Computed values

Ga₃AlP₄ [Pmm2], -3% uniaxial strain along [001] by GLLB-SC → calculated E_gap 2.22 eV
TaGa₃ [I4/mmm] by revTPSS → calculated E_gap 0.00 eV
2H-gallium phosphide, -1.6% uniaxial strain along [0001] by GW (G0W0 from PBE) → calculated E_gap 1.87 eV; vs measured: GaP (P63mc): band gap 2.19 eV (nanostructure, film, 10 K, photoluminescence excitation)
Ge₅SiN₈ [R3̄m] by HSE06@PBE → calculated E_gap 3.40 eV
w-boron nitride [P6₃mc], -1.5% biaxial strain in the (0001) plane by AM05 → calculated E_gap 4.82 eV; vs measured: unstrained BN (hexagonal, P63/mmc): band gap 6.4 eV (approximate)
Y2ZnO4 [I4/mmm], at 4 GPa by GGA-PBEsol → calculated E_gap 0.86 eV
rock-salt BaSe [Fm-3m] by GGA-PBE → calculated E_gap 1.97 eV; vs measured: band gap 3.58 eV
W₄SSe₇ [P3m1] by GFN1-xTB (tight binding) → calculated E_gap 1.13 eV
KSrCO₃F [P6̄m2], on the lattice of KCaCO3F by GGA-PBE → calculated E_gap 4.45 eV; vs measured: unstrained KSrCO3F (P-6m2): optical gap 6.36 eV (single crystal, UV transmission cut-off wavelength)
SrAl₂HfO₆ [R32] by HSE → calculated E_gap 5.42 eV
HfZrSe₄, sheet, +3% uniaxial strain along a shortest lattice vector by HSE → calculated E_gap 1.10 eV
FeB4 [Pnnm], at 7.5 GPa by RPBE → calculated E_gap 0.00 eV; vs measured: FeB4 (Pnnm) at ambient pressure: band gap 0 eV (a metal, no gap)
WMo₃Se₈ [P6̄m2], +1.5% biaxial strain in the (0001) plane, other dimensions held by GFN1-xTB (tight binding) (remark: doubtful: it relaxed to a cell whose proportions differ from the given one's by over 8%) → calculated E_gap 0.75 eV
Sn₃SiO₈ [P2], +1% uniaxial strain along [100] by GGA-PBEsol → calculated E_gap 1.58 eV
kochkarite (PbBi₄Te₇) [P3̄m1], +2.4% uniaxial strain along [11-20], other dimensions held by PBE+D3(BJ) → calculated E_gap 0.28 eV; vs measured: unstrained PbBi4Te7 (P-3m1): band gap 0.2 eV
Pb2SSe [R-3m], +2% biaxial strain in the (11-20) plane by HSE → calculated E_gap 0.83 eV; vs measured: unstrained PbS0.5Se0.5 (alloy, Fm-3m): band gap 0.33 eV (300 K)
MgCo2O4 [Pmmn] by HSE03 → calculated E_gap 3.42 eV
matlockite-type SrFBr [P4/nmm] by GGA-PBEsol → calculated E_gap 4.78 eV
HfGeSi₂O₈ [C2/m] by HSE06@PBE → calculated E_gap 5.20 eV
ζ′-Au₅Sn, +0.75% biaxial strain in the (0001) plane by GGA-PBEsol → calculated E_gap 0.00 eV; vs measured: unstrained Au5Sn (R32): band gap 0 eV (a metal, no gap)
Hf₄SSe₆Te [Pm], +1.2% biaxial strain in the (001) plane by GGA-PBEsol → calculated E_gap 0.00 eV
3R-MoS2 [R3m], -1% biaxial strain in the (0001) plane by DFT-LDA → calculated E_gap 0.71 eV
ZrTiCo₂Sb₂ [P4̄m2] by GW (G0W0 from PBE) → calculated E_gap 1.13 eV
Al₄TeSe₂S [P3m1], +0.75% shear strain between [1-100] and [0001] by HSEsol → calculated E_gap 1.22 eV
SnSi₃O₈ [R3m], at 7.5 GPa by HSE06@PBE → calculated E_gap 5.30 eV
Ti₅CN₄ [I4/m], +1.6% biaxial strain in the (001) plane by SCAN → calculated E_gap 0.00 eV
GeO₂ (germanium dioxide) [R32] by HSE06@PBE → calculated E_gap 5.01 eV; vs measured: GeO2 (rutile, P42/mnm): band gap 4.68 eV (10 K, optical absorption)
fcc cobalt, +2.4% biaxial strain in the (001) plane by GGA-PBEsol → calculated E_gap 0.00 eV; vs measured: unstrained Co (A1, Fm-3m): band gap 0 eV (metallic, no gap)
ZnSn₃O₄ [P4mm], at 6 GPa by HSE → calculated E_gap 0.00 eV
Cd₂ZnN₂ [I4/mmm] by r²SCAN → calculated E_gap 0.00 eV
Na₃In [I4/mmm], at 6 GPa by WC → calculated E_gap 0.00 eV
BaAg2O2 [I41/amd], +1% biaxial strain in the (110) plane by HSE06@PBE → calculated E_gap 3.01 eV